At the r²SCAN+rVV10 level, hexagonal CuTaS2 [P63mc, #186] shows a formation energy per atom of -0.93 eV/atom.
At the r²SCANh level, trigonal ThSn2O6 [P-31m, #162] shows a formation energy per atom of -2.58 eV/atom.
According to DFT (r2SCAN), Sc2OsIr [P4/mmm] has a formation energy per atom of -0.77 eV/atom.
According to r²SCAN+U, BaFeSi2O6 [I4/m] has a formation energy per atom of -2.90 eV/atom.
At the r²SCAN+rVV10 level, KLi2CuS2 [I4mm] shows a formation energy per atom of -1.13 eV/atom.
According to DFT (PBE), hexagonal Fe3Ir [P63/mmc, #194] has a formation energy per atom of -0.04 eV/atom.
According to DFT (r2SCAN), AcGe [Cmcm] has a formation energy per atom of -0.82 eV/atom.
At the r²SCAN+rVV10 level, rhombohedral TlIn(CN2)2 [R-3m, #166] shows a formation energy per atom of 0.04 eV/atom.
According to DFT (r2SCAN), orthorhombic Li2Mn2(SO4)3 [Fmm2, #42] has a formation energy per atom of -1.83 eV/atom.
At the DFT (r2SCAN) level, Ti3ZnN [Pm-3m] shows a formation energy per atom of -0.98 eV/atom.
According to DFT (r2SCAN), orthorhombic LiGe2N3 [Cmc21, #36] has a formation energy per atom of -0.45 eV/atom.
At the r²SCAN+rVV10 level, trigonal Sc2OCl [P-3m1, #164] shows a formation energy per atom of -2.43 eV/atom.
At the DFT (PBE) level, hP16-tungsten triboride shows a formation energy per atom of -0.30 eV/atom.
According to DFT (r2SCAN), RbPaO3 [Pm-3m] has a formation energy per atom of -3.36 eV/atom.
At the r²SCAN+rVV10 level, orthorhombic CuVBr4 [Cmcm, #63] shows a formation energy per atom of -0.86 eV/atom.
According to DFT (PBE), monoclinic Ni3P4 [C2/m, #12] has a formation energy per atom of -0.36 eV/atom.
At the DFT (r2SCAN) level, LiRe2O6 [P42/mnm] shows a formation energy per atom of -1.78 eV/atom.
At the r²SCAN+U level, Ag5CrCl8 [Cmmm] shows a formation energy per atom of -0.84 eV/atom.
At the DFT (r2SCAN) level, orthorhombic K4CrAgAs2 [Imm2, #44] shows a formation energy per atom of -0.40 eV/atom.
According to DFT (PBE), Sr2Cu3O2(BO3)2 [C2/m] has a formation energy per atom of -1.83 eV/atom.
At the r²SCAN+D4 level, tetragonal (PBr4)(IBr2) [P-421m, #113] shows a formation energy per atom of -0.29 eV/atom.
At the DFT (r2SCAN) level, tetragonal Ru3ZnP2 [P-4m2, #115] shows a formation energy per atom of -0.35 eV/atom.
At the DFT (r2SCAN) level, tetragonal NaLaAu4O8 [I-4, #82] shows a formation energy per atom of -1.13 eV/atom.
At the DFT (PBE) level, tetragonal Ag2MoS4 [I-42m, #121] shows a formation energy per atom of -0.32 eV/atom.
According to DFT (r2SCAN), perovskite gadolinium scandate has a formation energy per atom of -3.80 eV/atom.
According to DFT (r2SCAN), Cs2AgO [C2/m] has a formation energy per atom of -0.73 eV/atom.
At the DFT (r2SCAN) level, orthorhombic MgMn4BeAs4 [P222, #16] shows a formation energy per atom of -0.40 eV/atom.
According to DFT (PBE), tetragonal NbRh [P4/mmm, #123] has a formation energy per atom of -0.42 eV/atom.
According to DFT (PBE), tetragonal molybdenum monoboride has a formation energy per atom of -0.51 eV/atom. Measurements on MoB (I41/amd) find a formation enthalpy of -103.9 kJ/mol (powder, 298 K).
According to DFT (r2SCAN), orthorhombic ScHfReIr7 [Amm2, #38] has a formation energy per atom of -0.62 eV/atom.
At the DFT (r2SCAN) level, LaNi3Cu2Ge3 [Cmcm] shows a formation energy per atom of -0.41 eV/atom.
At the rev-vdW-DF2 level, rhombohedral GeSbSe3 [R-3, #148] shows a formation energy per atom of -0.24 eV/atom.